According to MACE-MPA-0 (machine-learned potential), Al2 Co1 Ti1 [P4/mmm, No. 123] (remark: without LO-TO splitting) has a highest phonon wavenumber at q = 0 (without LO–TO splitting) of 331 cm-1.

According to PBEsol+DMFT, Au1 Rh5 [P4/mmm, No. 123] has a largest screened d-shell local moment in the paramagnetic phase of 0.177 Bohr magnetons, a max. instantaneous d moment of 1.328 Bohr magnetons and a quasiparticle mass renormalization of 1.237.

At the HSE level, Cd3 Pb1 S2 Se2 [R3m, No. 160] shows a mean atomic volume of 29.4 Å3/atom.

According to GGA-PBEsol, Co1 Pd1 Pt1 Ru1 [Pmmm, No. 47] has a formation energy of 0.16 eV per atom.

According to HSE06+D3, C4H6O2 [Fdd2, No. 43] has a longest H bond length in the first coordination shell of 1.094 angstrom.

At the SevenNet-l3i5+D3(BJ) (machine-learned potential) level, C24H15F6O8BiS8 [P-1, No. 2] shows a formation energy of -0.48 eV per atom.

According to SevenNet-0 (machine-learned potential), H1 In1 O1 Se1 [P21/m, No. 11] has a bulk modulus B0 of 36 GPa.

According to PET-OMAD-S (machine-learned potential), Ba3Cu6SiGe2 [C2/c] has a G_Hill of 26.45 GPa, a polycrystalline Young's modulus (Hill) of 68.42 GPa, a highest zone-center phonon frequency of the computed cell of 331.4 cm-1, a relative energy vs. the C2/m ordering with 67% heteroatomic pairs of 0.100 meV atom⁻¹, a ν (Hill average) of 0.293 and a longitudinal sound speed in the polycrystalline material of 3.790 km s⁻¹.

At the DD-PBE0 level, C3H7PO2 [P-1] (at 3 GPa) shows a calculated electronic band gap of 6.82 eV.

At the r2SCAN+D3(BJ) level, C18H10Cl2O2S2 [P-1, No. 2] shows a mean atomic volume of 11.0 Å3/atom. As measured, C18H10Cl2O2S2 (P-1) has a volume of 11.20 Å³/atom (130 K, diffraction).

At the Stillinger-Weber (force field) level, Hg2 Se1 Te5 Zn4 [P3m1, No. 156] shows a mean atomic volume of 29.0 Å3/atom.

At the DFT-LDA level, C1 Mo1 [P63/mmc, No. 194] shows a density of states N(E) averaged over approximately EF ± 0.2 eV of 0.348 states/eV per atom and an average electron speed at the Fermi level of 3.539 10⁵ m/s.